Benchmark for AgC2N2H4S (P-1)

Volume. Calculations give 11.48 Å³/atom with r2SCAN+rVV10. In the lab it is 12.22 Å³/atom (293 K, diffraction).